When ordered Mg0.4Cd0.6Se in R-3m, No. 166 (lattice fixed to that of Mg2Cd3S5) is calculated with OFR2, the calculated electronic band gap is 0.28 eV. When AlNbPd2 in P4/mmm, No. 123 (at p = 6 GPa) is calculated with HISS, the calculated electronic band gap is 0.00 eV. When CN2Zn in I-42d, No. 122 (at p = 6 GPa) is calculated with r²SCANh, the calculated electronic band gap is 4.91 eV. Experimentally, CN2Zn (I-42d) at ambient pressure has a band gap of 4.32 eV (indirect gap). We ran HSE on B2Ba2CaO2Se4 in P-1, No. 2 and found that its calculated electronic band gap is 3.55 eV.